Calculated properties

* CaC2N2S2 [C2/c], Y substituting for Ca, 12.5% Y: r2SCAN meta-GGA a-axis length 9.751 Å, lattice parameter b 6.397 Å, lattice parameter c 7.717 Å, avg. dopant–NN distance (4 neighbors) 2.423 Å, change in cell volume per atom -0.718 %
* MnFe3Si4 [R3], Ge(Si) center (next to 6 Fe, 1 Mn and 6 Si), 1 of 16 replaced: DFT (PBEsol) a-axis length 6.257 Å, lattice parameter c 7.689 Å, avg. dopant–NN distance (13 neighbors) 2.571 Å, change in cell volume per atom 0.781 %
* InSbS [C2/m], Se(S) center, 1 of 12 replaced: r²SCAN+D3(BJ) a-axis length 12.31 Å, lattice parameter b 3.992 Å, lattice parameter c 7.872 Å, avg. dopant–NN distance (3 neighbors) 2.675 Å, change in cell volume per atom 0.500 %
* Sn3Ge2 [Cm], Sb(Ge) center (next to 3 Ge and 1 Sn), 1 of 12 replaced: r2SCAN meta-GGA a-axis length 14.66 Å, lattice parameter b 4.449 Å, lattice parameter c 10.80 Å, avg. dopant–NN distance (4 neighbors) 2.765 Å, change in cell volume per atom 2.200 %
* MoCu5 [P4/mmm], Pd(Cu) center (site 2 of 3), 1 of 45 replaced: r2SCAN meta-GGA a-axis length 2.560 Å, lattice parameter c 11.20 Å, avg. dopant–NN distance (12 neighbors) 2.582 Å, change in cell volume per atom 0.601 %
* PdIn [Pm-3m]: r2SCAN meta-GGA a-axis length 3.273 Å; vs experiment: a = 3.243 Å
* YSc3Sb4 [Cmmm]: r2SCAN meta-GGA a-axis length 8.432 Å, lattice parameter b 11.94 Å, lattice parameter c 4.227 Å
* Fe2Co [P-3m1]: DFT (PBEsol) a-axis length 3.960 Å, lattice parameter c 2.438 Å
* Ag2S2O7 [P-1]: DFT (PBEsol) a-axis length 6.855 Å, lattice parameter b 6.922 Å, lattice parameter c 6.977 Å
* Ga8Te3Se5 [P3m1], P(Se) center (site 5 of 5), doped with 6.67% phosphorus: r²SCAN+D3(BJ) a-axis length 3.885 Å, lattice parameter c 32.24 Å, avg. dopant–NN distance (3 neighbors) 2.344 Å, change in cell volume per atom -1.222 %
* D019 Co3Pt [P63/mmc]: DFT (PBEsol) a-axis length 5.144 Å, lattice parameter c 4.084 Å
* RuCo2NiAl4 [C2], Ir substituting for Ru, 1 in 4: r2SCAN meta-GGA a-axis length 5.758 Å, lattice parameter b 11.35 Å, lattice parameter c 2.940 Å
* TaWV2S8 [Pmm2]: rVV10 a-axis length 3.259 Å, lattice parameter b 12.20 Å, lattice parameter c 5.646 Å
* SrMg2AuGa [I4mm]: r2SCAN meta-GGA a-axis length 4.498 Å, lattice parameter c 11.81 Å
* MnFeCo3Ni3 [Pmmm], Li(Mn) center, 1 of 4 replaced: r2SCAN meta-GGA a-axis length 3.526 Å, lattice parameter b 3.612 Å, lattice parameter c 6.978 Å, avg. dopant–NN distance (12 neighbors) 2.506 Å, change in cell volume per atom -0.718 %
* B8 AlP, Si(P) center, 1 of 24 replaced: r2SCAN meta-GGA a-axis length 3.614 Å, lattice parameter c 5.688 Å, avg. dopant–NN distance (6 neighbors) 2.568 Å, change in cell volume per atom 0.561 %
* Tl2CuNiF6 [P4/mmm], Pb(Tl) center, 1 of 6 replaced: DFT (PBEsol) (remark: not the ground state) a-axis length 4.043 Å, lattice parameter c 8.334 Å, avg. dopant–NN distance (12 neighbors) 2.753 Å, change in cell volume per atom 1.038 %
* Ta3WRu2 [Imma]: r2SCAN meta-GGA a-axis length 4.480 Å, lattice parameter b 6.381 Å, lattice parameter c 13.46 Å, theoretical density 16.03 g/cm³, average nearest-neighbor distance 2.735 Å, closest atom–atom distance 2.730 Å
* C11b MoGe2: r2SCAN meta-GGA a-axis length 3.319 Å, lattice parameter c 8.190 Å, theoretical density 8.877 g/cm³, average nearest-neighbor distance 2.663 Å, closest atom–atom distance 2.648 Å; vs experiment: a = 3.313, c = 8.195 Å (β, X-ray diffraction), density = 8.91 g/cm³ (β, MoSi2 type, X-ray)
* TaW6Mo [P4/mmm]: r2SCAN meta-GGA a-axis length 4.497 Å, lattice parameter c 6.362 Å
* ScInAl2N4 [Pmm2], Zn(Al) center (site 1 of 2), 1 of 8 replaced: r2SCAN meta-GGA a-axis length 3.038 Å, lattice parameter b 4.427 Å, lattice parameter c 6.119 Å, avg. dopant–NN distance (6 neighbors) 2.186 Å, change in cell volume per atom 1.006 %
* Cd2HgZnTe4 [Amm2]: HSE06 hybrid DFT a-axis length 4.562 Å, lattice parameter b 9.125 Å, lattice parameter c 12.94 Å, theoretical density 6.171 g/cm³, average nearest-neighbor distance 2.756 Å, average distance from Hg to its 4 nearest neighbors 2.819 Å
* Ni7Al [I4/mmm]: r2SCAN meta-GGA a-axis length 3.502 Å, lattice parameter c 14.03 Å, theoretical density 8.450 g/cm³, average nearest-neighbor distance 2.450 Å, closest atom–atom distance 2.441 Å
* β-GaS, Pb(Ga) center, doped with 6.25% lead: r²SCAN+D3(BJ) a-axis length 3.614 Å, lattice parameter c 15.63 Å, avg. dopant–NN distance (4 neighbors) 2.652 Å, change in cell volume per atom 2.728 %
* CrNiGe [Cmcm]: DFT (PBEsol) a-axis length 4.077 Å, lattice parameter b 6.981 Å, lattice parameter c 5.130 Å
* Nb3W5Mo8 [Cmmm], Zr substituting for Nb (site 1 of 2), 16.7% Zr: r2SCAN meta-GGA a-axis length 3.180 Å, lattice parameter b 4.518 Å, lattice parameter c 36.08 Å, avg. dopant–NN distance (8 neighbors) 2.825 Å, change in cell volume per atom 0.580 %
* CsKZnSn [Amm2], Na(K) center, 1 of 8 replaced: r2SCAN meta-GGA a-axis length 6.729 Å, lattice parameter b 11.50 Å, lattice parameter c 8.326 Å, avg. dopant–NN distance (15 neighbors) 4.079 Å, change in cell volume per atom -0.445 %
* BaSr2Ca3 [P4/mmm]: r2SCAN meta-GGA a-axis length 4.758 Å, lattice parameter c 13.59 Å
* Hf4Zr3C2N5 [I4mm], O substituting for C (next to 6 Hf), 10% O: r2SCAN meta-GGA a-axis length 3.240 Å, lattice parameter c 32.11 Å, avg. dopant–NN distance (6 neighbors) 2.369 Å, change in cell volume per atom -0.113 %
* PbMn2Br6, sheet: r2SCAN meta-GGA a-axis length 4.003 Å, lattice parameter b 21.43 Å, z_max − z_min of the atomic positions 3.297 Å
* W3S5Te [Cm]: HSE06+D3 a-axis length 5.530 Å, lattice parameter b 9.576 Å, lattice parameter c 6.814 Å, theoretical density 8.007 g/cm³, average nearest-neighbor distance 2.425 Å, conventional-cell β 105.2 °
* SrHfO3 [Cmcm], K(Sr) center (8-fold site), 1 of 8 replaced: r2SCAN meta-GGA a-axis length 8.155 Å, lattice parameter b 8.242 Å, lattice parameter c 8.189 Å, avg. dopant–NN distance (8 neighbors) 2.867 Å, change in cell volume per atom 0.582 %